Calculated properties

compound  space group  case  functional  remark  result  expt.
La$_{2}$FeAlO$_{6}$  P4/mmm, No. 123  at 6 GPa  PET-OMat-S (machine-learned potential)  -  volume 10.9 Å³ per atom  -
ordered In$_{0.6}$Ga$_{0.4}$P  I$\bar{4}$m2, No. 119  +2.4% axial strain in the [100] direction  GFN1-xTB (tight binding)  -  volume 24.8 Å³ per atom  -
ordered Ga$_{0.25}$Al$_{0.75}$N  P$\bar{4}$3m, No. 215  at 4 GPa  MS2  -  calculated band gap 3.74 eV  Ga0.25Al0.75N (alloy, P63mc): band gap = 5.2 eV (film, doped, 295 K, photoluminescence)
In$_{4}$Ga$_{3}$AlN$_{8}$  Pm, No. 6  biaxially strained by +2% in the (001) plane  HSE06@PBE  -  calculated smallest direct gap 1.462 eV  -
ZrSi$_{5}$C$_{2}$Ge$_{4}$  Cm, No. 8  -  GGA-PBEsol  doubtful: it includes the strain energy of another functional's geometry  energy of formation 0.13 eV per atom  -
H$_{12}$CuPbN$_{2}$O$_{6}$  P$\bar{1}$, No. 2  -  rev-vdW-DF2  -  largest spin moment on one atom 0.565 μB  -
ordered Ga$_{0.2}$Al$_{0.8}$Sb  R3m, No. 160  -  GGA-PBEsol  -  lattice constant a 4.344 Å; lattice constant c 53.16 Å; density 4.509 g/cm³; mean distance to the nearest neighbour 2.657 Å  -
MgScGaO$_{4}$  R3m, No. 160  biaxially strained by -1.6% in the (0001) plane  GGA-PBEsol  -  lattice constant a 3.247 Å; lattice constant c 25.44 Å; density 4.354 g/cm³; mean distance to the nearest neighbour 1.959 Å; shortest distance from Ga to its first shell of neighbours 1.875 Å; longest distance from Ga to its first shell of neighbours 1.981 Å  -